DFT results

Q: What does GGA-PBEsol give for Ba2InTaO6 [P4/mmm]?
A: The heat of formation is -2.7 eV/atom.

Task: estimate the PET-MAD-S 1.6 (machine-learned potential) result for InScAl2O6 [P21/c] (-1% biaxial strain in the (001) plane).
Answer: lowest zone-centre optic mode frequency (negative when imaginary) -117.9 1/cm

Task: estimate the GGA-PBE result for a 2D form of S4SnTi.
Answer: electron affinity χ 6.3 eV

Task: estimate the PET-OMat-S (machine-learned potential) result for C8PbSi7 [P3m1, no. 156] (at 5 GPa).
Answer: lowest zone-centre optic mode frequency (negative when imaginary) 56.93 1/cm

Q: What does GGA-PBEsol give for Al7As3P4 [Cm, no. 8]?
A: The hole conductivity effective mass (directional harmonic mean) is 0.304 mₑ.

Q: What does MACE-MPA-0 (machine-learned potential) give for InOPr3 [Pm-3m, no. 221]?
A: The longitudinal sound speed in the polycrystalline material is 4.387 km s⁻¹, the transverse wave speed c_T in a polycrystalline solid is 2.475 km s⁻¹ and the Debye temperature (elastic) is 278.8 K.

Q: What does GGA-PBEsol give for Si2Sn [P3m1, no. 156]?
A: The mean atomic volume is 25 Å³/atom.

Task: estimate the PBE+U result for potassium manganese(II) phosphate (KMnPO4) [P-1, no. 2].
Answer: magnetic moment per atom 0.0 μB per atom

Task: estimate the GGA-PBE result for chalcopyrite magnesium silicon nitride (-1.6% strain applied along the [001] axis).
Answer: strain energy 0.721 meV atom⁻¹ and σ_uniaxial (tensile > 0) -1.261 GPa

Q: What does PW91 give for TiIrO4 [Cmmm] (remark: without LO-TO splitting)?
A: The highest optical phonon frequency at Γ is 749 1/cm.

Experiment gives TiO2 (P42/mnm) a volume of 10.39 Å³/atom (diffraction).
Q: What does GGA-PBE give for rutile TiO2 [P42/mnm]?
A: The mean atomic volume is 11 Å³/atom.

Q: What does r2SCAN meta-GGA give for Th2AsPTe2 [P-4m2]?
A: The unit-cell parameter a is 4.314 Å, the c-axis lattice parameter is 8.771 Å, the mass per unit volume is 8.394 g/cm³ and the average nearest-neighbour interatomic distance is 3.080 Å.

Task: estimate the HSEsol result for SnHf2SiO8 [Cmm2] (on the lattice of SnGe2SiO8).
Answer: theoretical smallest direct gap 5.360 eV

Task: estimate the revPBE result for CsCl-type CuSc.
Answer: DOS within ~0.2 eV of E_F 0.723 states/eV per atom

Q: What does MACE-MPA-0 (machine-learned potential) give for Ag2PbTiO4 [I-4m2]?
A: The mean atomic volume is 14 Å³/atom.

Task: estimate the GGA-PBE result for sodium orthothiostannate (Na4SnS4) [P-421c, no. 114] (-2% strain applied along the [110] axis).
Answer: hole conductivity effective mass (directional harmonic mean) 1.047 mₑ, strain energy 1.093 meV atom⁻¹ and σ_uniaxial (tensile > 0) -0.609 GPa